DFT results

Al2Si2P3Br3 [P31m] | r2SCAN (remark: doubtful) | me* 1.14 m0
MgCd2Se3 [Cm, #8], selenium-site phosphorus (P_Se) (site 2 of 6), 1 out of 12 | PBEsol (remark: doubtful: it relaxed to a cell whose proportions differ from the given one's by over 8%) | net spin magnetic moment per cell 0.551 μB | maximum atom-resolved spin moment 0.158 μB
Y5CuIn4 [P4/mmm, #123] | r2SCAN | lattice constant a 3.538 Å | c lattice constant 20.25 Å | crystal density 6.338 g/cm³ | average nearest-neighbour interatomic distance 3.195 Å | minimum nearest-neighbour distance 3.010 Å
Al5Sb3Te3 [Pm, #6], tellurium-site phosphorus (P_Te) (2-fold site), 1 out of 9 | r2SCAN | net spin magnetic moment per cell 1 μB | maximum atom-resolved spin moment 0.421 μB
MgMn2P2O8F2 [P-1], Si substituting for P, 1 in 4 | HSE06 | lattice constant a 5.097 Å | lattice constant b 5.344 Å | c lattice constant 7.117 Å | mean dopant–neighbour distance over the 4 closest atoms 1.626 Å | volume change per atom -1.639 %
TiZr2Ga2 [P4/mbm] | PET-OMat-S (machine-learned potential) | Hill-averaged shear modulus GH 62.95 GPa | Hill Young's modulus EH 158.7 GPa | elastic constant C11 179.3 GPa | elastic constant C12 60.97 GPa | elastic constant C13 89.85 GPa | elastic constant C33 153.2 GPa
ordered Hg0.25Mg0.25Zn0.5Te [Pm, #6] | WC | me* 0.07 m0
Hf3Zr4N7 [R3, #146], nitrogen-site oxygen (O_N) (site 2 of 3), 1 out of 14 | r²SCAN+rVV10 (remark: doubtful) | ΔE_sub -1.29 eV
CsTlBr2 [R-3m, #166], neutral cesium vacancy (V_Cs), cell size N_atoms = 28 | DSH | net spin magnetic moment per cell 1 μB | maximum atom-resolved spin moment 0.083 μB
(11-20)-oriented Pb4SnS4Te surface [R3m, #160], film 6.3 angstroms in thickness | rSCAN (remark: doubtful: the cells may differ in a second way, such as a distortion that only some of them made, so their differences needn't come from the stated change) | theoretical band gap 0.78 eV
(100)-oriented Ca2Ni2Zn surface [Immm, #71], film 6.1 angstroms in thickness | PET-OMat-S (machine-learned potential) | surface energy σ 0.89 J/m²
NdPd3S4 [Pm-3n, #223], neutral hydrogen at an interstitial site (H_i), supercell size: 32 atoms, reference: pure elements | PBEsol | energy of formation 0.28 eV
W3Ru [Pm-3n], Nb substituting for W, 1 in 24 | r2SCAN | ΔE_sub -0.49 eV
MgFe6Ge4, (0001) film, about 13 Å thick (on the ordered crystal's own axes), with Pb for the outermost Ge | vdW-DF-C09 | work function 4.08 eV
RbLi2AcBi2 [P-3m1, #164] | PBEsol (remark: doubtful) | static relative permittivity 21.7
ordered HfSnS2.5Se1.5 [P3m1, #156], tin-site aluminum (Al_Sn) (next to 3 S and 3 Se), 1 out of 6 | r²SCAN+D3(BJ) | ΔE_sub -0.59 eV
AuAg2Sn4 [C2/m, #12] | SevenNet-0 (machine-learned potential) (remark: doubtful: it relaxed to a cell whose proportions differ from the given one's by over 8%) | bulk modulus B0 61 GPa
CoPt3 [Pmmm, #47] | SOGGA | average DOS within approximately ±0.4 eV of the Fermi level 1.271 states/eV per atom | spin polarisation near the Fermi level -23.05 % | maximum atom-resolved spin moment 1.964 μB; vs experiment: CoPt3 (Pm-3m): ordered moment 1.64 μB (for Co, polarized neutron diffraction)
RaHN [I4mm, #107], neutral interstitial hydrogen (H_i), cell size N_atoms = 24 | PBEsol | net spin magnetic moment per cell 1 μB | maximum atom-resolved spin moment 0.189 μB
Al3N2P [Cm], neutral P-on-Al antisite (site 5 of 6), 36-atom cell, from the pure elements | r²SCAN+D4 | energy of formation 4.12 eV
Ag2In3Bi [Fmm2, #42], neutral bismuth vacancy (V_Bi), cell size N_atoms = 36 | LDA | average DOS within approximately ±0.4 eV of the Fermi level 0.417 states/eV per atom
HfZrTiS2Se4 [P-1, #2] | MACE-MPA-0 (machine-learned potential) (remark: doubtful: it includes the strain energy of another functional's geometry) | E_mix (ref. Hf2TiS2Se4 and Zr2TiS2Se4, both C2/m) -0.838 meV/atom
SrAg5Al7 [Cm, #8] | BEEF-vdW | average DOS within approximately ±0.4 eV of the Fermi level 0.261 states/eV per atom
Sc5SbTe4 [I4/m] | PET-OMat-S (machine-learned potential) | bulk modulus B0 61 GPa